Computed values

stannite Cu2CdSiTe4 (space group I-42m) (+3% biaxial strain in the (110) plane, other dimensions held) was studied in HSE, where its calculated Eg^dir equals 1.046 eV, its E(ε) − E(0) equals 17.30 meV per atom and its mean biaxial stress (tension positive) equals 3.044 GPa.

Na2TlPSe4 (space group I-42m, no. 121) was studied in r2SCAN+SOC, where its calculated Eg^dir equals 2.110 eV.

Within GW (G0W0@r2SCAN), ScGaAlN3 (space group Imm2, no. 44) is found to have a calculated Eg^dir of 3.559 eV.

B4PAsSb2 (space group I-42m, no. 121) (biaxially strained by +1.5% in the (001) plane) was studied in HSE, where its calculated Eg^dir equals 1.327 eV.

Within GW (G0W0@r2SCAN), barium aluminum tantalate (space group Fm-3m, no. 225) is found to have a calculated Eg^dir of 5.461 eV.

Within HSE, NaBaSeF (space group P4/nmm, no. 129) (lattice fixed to that of NaBaTeF) is found to have a calculated Eg^dir of 3.167 eV.

Al2PSb (space group R3m, no. 160) was studied in LC-ωPBE, where its calculated Eg^dir equals 5.606 eV.

In the lab, BiFeO3 (R3c) shows an ordered moment of 3.9 μB (for Fe, give or take 0.2, including the spin that spreads onto neighbouring oxygen, at 5 K, by inelastic neutron scattering, on a single crystal). Within HSE, rhombohedral BiFeO3 (space group R3c) (-1% uniaxial strain along [0001]) is found to have a calculated Eg^dir of 3.509 eV and a maximum atom-resolved spin moment of 4.065 μB.

Within AM05, GaAl4P5 (space group I-4, no. 82) (biaxially strained by +0.5% in the (110) plane) is found to have a calculated Eg^dir of 1.950 eV.

bulk Janus 3R-MoSSe was studied in HSE06+D3(BJ), where its calculated Eg^dir equals 2.234 eV.

Within HSE, Ga3AlSb4 (space group P-43m, no. 215) (at p = 8 GPa) is found to have a calculated Eg^dir of 1.293 eV.

Within DSH, trisodium orthovanadate (space group P-43m, no. 215) is found to have a calculated Eg^dir of 8.264 eV.

Within HSE, Pb2HfSe4 (space group I4/mmm) is found to have a calculated Eg^dir of 0.894 eV and a reciprocal of the direction-averaged inverse hole effective mass of 0.170 mₑ.

Measurements on KMgBi (P4/nmm) at ambient pressure find a band gap of 0.02 eV (single crystal, 5.2 K, scanning tunnelling spectroscopy). Within RS-DDH, KMgBi (space group P4/nmm) (at 4 GPa) is found to have a calculated Eg^dir of 1.569 eV.

GaAl2PAs2 (space group I-4m2) (+2% uniaxial strain along [001], other dimensions held) was studied in WC, where its calculated Eg^dir equals 1.256 eV.

In the lab, unstrained InGaO3 (β-Ga2O3 type, C2/m) shows a band gap of 3.3 eV (approximate). InGaO3 (space group R3c) (+0.75% biaxial strain in the (0001) plane) was studied in r²SCAN, where its calculated Eg^dir equals 2.429 eV.

Within DD-r2SCANH+SOC, BeMg3SeTeS2 (space group Cm, no. 8) (-1.6% strain applied along the [010] axis) is found to have a calculated Eg^dir of 4.043 eV.

AgTlI4 (space group I-4, no. 82) (at p = 3 GPa) was studied in r2SCAN+D3(BJ)-ATM, where its calculated Eg^dir equals 0.728 eV.

HfZrN2O (space group I4mm, no. 107) (+1.5% strain applied along the [110] axis) was studied in HSE, where its calculated Eg^dir equals 2.817 eV.

B7N4P3 (space group I-4m2, no. 119) was studied in HSE, where its calculated Eg^dir equals 1.644 eV.

Measurements on unstrained Ba2LaBiO6 (monoclinic double perovskite, C2/m) find an optical gap of 1.77 eV (powder, diffuse reflectance). Ba2LaBiO6 (space group C2/m, no. 12) (-3% strain applied along the [010] axis) was studied in HSE, where its calculated Eg^dir equals 3.924 eV, its E(ε) − E(0) equals 6.682 meV per atom and its uniaxial stress (tension positive) equals -4.237 GPa.

Within DFT-LDA, GeSi7 (space group Pmm2) is found to have a calculated Eg^dir of 0.530 eV.

Within DD-RSH-CAM, ScInS3 (space group P21/m) (+0.75% uniaxial strain along [010]) is found to have a calculated Eg^dir of 3.445 eV.

Within rev-vdW-DF2, Ga7As6P (space group I-4m2, no. 119) is found to have a calculated Eg^dir of 0.516 eV.